According to r2SCAN, BiRhS (space group P21/c) has a calculated band gap of 0.17 eV.

Experiment gives GaAl2N3 (alloy, P63mc) a band gap of 4.87 eV (film, optical transmittance and reflectance). According to HSE06, GaAl2N3 (space group Imm2) has a calculated band gap of 4.51 eV.

At the HSE06 level, La₇Cu₆RhO₂₁ (space group #148) shows a calculated band gap of 1.16 eV.

At the HSE06 level, Ca₇Sc₂O₁₀ (space group #63) shows a calculated band gap of 4.99 eV.

According to G0W0 with spin-orbit coupling, silver tetrachloropalladate(II) (Ag₂PdCl₄) (space group #61) has a calculated band gap of 2.68 eV.

At the HSE06 level, Pd2ThSe2 (space group P-3m1) shows a calculated band gap of 0.64 eV.

As measured, Tl3TaS4 (I-43m) has a band gap of 2.6 eV. According to HSE06, Tl₃TaS₄ (space group #217) has a calculated band gap of 3.23 eV.

At the r2SCAN level, Mg₅Ag₉ (space group #8) (no spin) shows a calculated band gap of 0.00 eV.

According to HSE06, Ti13W2O32 (space group C2) has a calculated band gap of 3.94 eV.

According to HSE06+D3, SrAgCuGeS₄ (space group #82) has a calculated band gap of 1.91 eV.

At the r2SCANh level, Gd₂MgHfO₆ (space group #14) shows a calculated band gap of 6.12 eV.

At the HSE06 level, yttrium monoarsenide (YAs) (space group #216) shows a calculated band gap of 2.28 eV.

At the HSE06 with spin-orbit coupling level, Cu₂ZnGeTe₂S₂ (space group #1) shows a calculated band gap of 1.08 eV.

According to HSE06, ordered Hg₀.₂₅Zn₀.₇₅Te (space group #121) has a calculated band gap of 1.56 eV.

At the r2SCAN+rVV10 level, CsK₂In₂AlSe₆ (space group #5) shows a calculated band gap of 2.17 eV.

According to r2SCAN+rVV10, Ag₂InGaTe₂Se₂ (space group #5) has a calculated band gap of 0.65 eV.

According to HSE06, Li₂MgSiTe₂Se₂ (space group #1) has a calculated band gap of 2.99 eV.

When BiNbO4 (phase not stated) is measured, the band gap is 2.6 eV. According to r2SCAN, bismuth orthoniobate (BiNbO₄) (space group #15) has a calculated band gap of 2.94 eV.

According to HSE06, MgCd₂BeS₄ (space group #20) has a calculated band gap of 3.34 eV.

According to HSE06, Ag7MnTiV7O8F32 (space group P1) has a calculated band gap of 2.31 eV.

At the HSE06 level, Cs₂ZrTi₃O₉ (space group #176) shows a calculated band gap of 5.66 eV.

According to r2SCAN, La₃Rh₂O₇ (space group #36) has a calculated band gap of 0.00 eV.

According to HSE06, In₂GaAlSb₄ (space group #82) has a calculated band gap of 0.85 eV.

At the r2SCANh level, Ag₂₄PoS₇Br₈ (space group #2) shows a calculated band gap of 1.05 eV.

According to HSE06, Ag₂MgNb₂O₄F₆ (space group #14) has a calculated band gap of 3.43 eV.

At the HSE06+D3 level, Cs₂KTlW₂S₈ (space group #26) shows a calculated band gap of 2.82 eV.

According to r2SCAN, Ta₃BeB₅ (space group #38) has a calculated band gap of 0.00 eV.

According to r2SCAN, LiMg₃Pd₈Sn₄ (space group #221) has a calculated band gap of 0.00 eV.

According to HSE06+D3, K₅SbSe₄ (space group #36) has a calculated band gap of 1.93 eV.

According to r2SCAN+rVV10, Lu7Pd6 (space group Pmm2) has a calculated band gap of 0.00 eV.

At the GW (G0W0@r2SCAN) level, MgPdO3 (space group R-3) shows a calculated band gap of 3.24 eV.

According to HSE06, lanthanum magnesium borate (LaMgB₅O₁₀) (space group #14) has a calculated band gap of 7.80 eV.